Within PBEsol, Fe7Pd9 (space group I4/mmm) (remark: not the ground state; without LO-TO splitting) is found to have a highest optical phonon frequency at Γ of 242 cm^-1. NbW5Mo2 (space group P4/mmm) was studied in MS-B86bl (remark: doubtful: it includes the strain energy of another functional's geometry), where its formation energy from the elements equals -0.04 eV/atom. Within PBEsol, NaZn2AlSe4 (space group P1) is found to have a formation energy from the elements of -0.76 eV/atom. Within PET-OMat-S (machine-learned potential), Hf3ScAs2 (space group P-4m2) is found to have an elastic stiffness constant C44 of 45.98 GPa, an isotropic Poisson ratio (VRH) of 0.319, an isotropic aggregate V_P of 4.172 km/s, a transverse elastic wave velocity in the polycrystal of 2.149 km/s and a Debye characteristic temperature from elastic data of 267.7 K. Within DD-RSH-CAM, MgCdTe2 (space group P-4m2) is found to have a calculated smallest valence-to-conduction band gap at the same k-point of 2.648 eV. Hg4ZnSeTe4 (space group R3m) (uniaxial strain ∥ [0001]: -1%) was studied in r²SCAN, where its E_strain equals 0.589 meV per atom and its uniaxial stress σ (positive in tension) equals -0.559 GPa. Ag2SnSiTe4 (space group Ama2) was studied in r²SCAN (remark: doubtful: it includes the strain energy of another functional's geometry), where its formation energy from the elements equals -0.02 eV/atom. TaAlGe (space group Cmcm) was studied in r²SCAN, where its formation energy from the elements equals -0.20 eV/atom. Within HSE06, TaAg2 (space group Immm) is found to have a calculated E_g of 0.00 eV. Within HISS, Mn2P (space group P63/mmc) (remark: without LO-TO splitting) is found to have a highest optical phonon frequency at Γ of 536 cm^-1. Within HSE06, Sc4RuRh (space group I422) (at a pressure of 4 GPa) is found to have an elastic stiffness constant C33 of 222.9 GPa, an elastic stiffness constant C44 of 8.29 GPa, an isotropic Poisson ratio (VRH) of 0.397, an isotropic aggregate V_P of 5.209 km/s, a transverse elastic wave velocity in the polycrystal of 2.151 km/s and a Debye characteristic temperature from elastic data of 270.4 K. Y4Sb3Bi (space group Cmmm) was studied in r²SCAN, where its length of lattice vector a equals 8.825 Å, its b lattice parameter equals 12.48 Å, its c-axis lattice parameter equals 4.410 Å, its ρ_calc equals 6.359 g/cc and its average nearest-neighbor distance equals 3.109 Å. NbSBr2 (space group C2) was studied in MACE-MPA-0+D3(BJ) (machine-learned potential), where its lowest ω_opt(Γ) (< 0 if imaginary) equals 68.74 cm^-1. Within HSE06+D3, C8O4Se2 (space group Pnnm) (at a pressure of 2 GPa) is found to have a volume per atom of 13.8 Å3/atom. When C8O4Se2 (Pnnm) at ambient pressure is measured, the volume is 15.39 Å³/atom (diffraction). Within r²SCAN, TiPdAu6 (space group C2/m) (+2% uniaxial strain along [100]) is found to have a length of lattice vector a of 9.170 Å, a b lattice parameter of 4.036 Å, a c-axis lattice parameter of 8.295 Å, a ρ_calc of 16.35 g/cc, an average nearest-neighbor distance of 2.842 Å and a shortest Ti–X distance (X in the first shell) of 2.846 Å. Ta2CrPd9 (space group P4/mmm) was studied in SevenNet-l3i5 (machine-learned potential), where its volume per atom equals 15.5 Å3/atom. hafnon (HfSiO4) (uniaxial strain ∥ [001]: +0.5%) was studied in r²SCAN, where its E_strain equals 0.291 meV per atom and its uniaxial stress σ (positive in tension) equals 2.011 GPa. LiPrS2 (space group R-3m) was studied in PBEsol, where its formation energy from the elements equals -1.79 eV/atom. Within PET-MAD-S 1.6 (machine-learned potential), ScInCS (space group P2/m) is found to have a Hill shear modulus of 74.07 GPa, a Hill-averaged Young's modulus of 183.9 GPa, an isotropic Poisson ratio (VRH) of 0.241, an isotropic aggregate V_P of 6.405 km/s, a transverse elastic wave velocity in the polycrystal of 3.740 km/s and a Debye characteristic temperature from elastic data of 490.3 K. Within r²SCAN, Mg2AgBr5 (space group Cmcm) is found to have a calculated smallest valence-to-conduction band gap at the same k-point of 3.136 eV. Mg2VO3 (space group Immm) (+2% uniaxial strain along [010]) was studied in TASK, where its largest atomic spin magnetic moment equals 2.667 Bohr magnetons. Within r²SCAN, CsNa2AsSe4 (space group I-42m) is found to have a lowest ω_opt(Γ) (< 0 if imaginary) of 31.96 cm^-1. SnPt2SSe5 (space group Cm) (on the lattice of TiPt2SSe5) was studied in MGGAC, where its calculated E_g equals 1.04 eV. Within LDA, ZrSi (space group Cmmm) is found to have a volume per atom of 17.1 Å3/atom. When ZrSi (Cmcm) is measured, the volume is 17.49 Å³/atom (diffraction). CClN (space group I4mm) was studied in MACE-MPA-0+D3(BJ) (machine-learned potential), where its elastic stiffness constant C44 equals 4.13 GPa and its isotropic Poisson ratio (VRH) equals 0.327. Within vdW-DF-cx, Ti5Al2C3 (space group R-3m) (uniaxial strain ∥ [11-20]: +1%) is found to have a calculated E_g of 0.00 eV. Sc2Mn2Ga2C (space group C2/m) (at a pressure of 5 GPa) was studied in vdW-DF3-opt2, where its mean density of states in a window of roughly ±0.2 eV centred on E_F equals 0.560 states/eV per atom. Within HSE06+D3(BJ), C5H5NTe3 (space group P-1) (+1.2% equibiaxial strain in (001)) is found to have a calculated smallest valence-to-conduction band gap at the same k-point of 1.017 eV. V (space group Im-3m) (+2% biaxial strain in the (111) plane, other dimensions held) was studied in PBEsol, where its mean density of states in a window of roughly ±0.2 eV centred on E_F equals 1.815 states/eV per atom, its average band velocity magnitude at E_F equals 3.893 10⁵ m/s, its E_strain equals 12.12 meV per atom and its half-trace of the in-plane stress tensor (compression negative) equals 7.314 GPa. FeTaTe3 (space group P21/m) (spin-restricted) was studied in HLE17, where its mean density of states in a window of roughly ±0.2 eV centred on E_F equals 0.638 states/eV per atom. FePd2Ni5 (space group I4/mmm) (at 3 GPa) was studied in EAM (force field), where its volume per atom equals 11.9 Å3/atom. Sr2ScAuO6 (space group Fm-3m) was studied in PBEsol, where its incompressibility equals 156 GPa.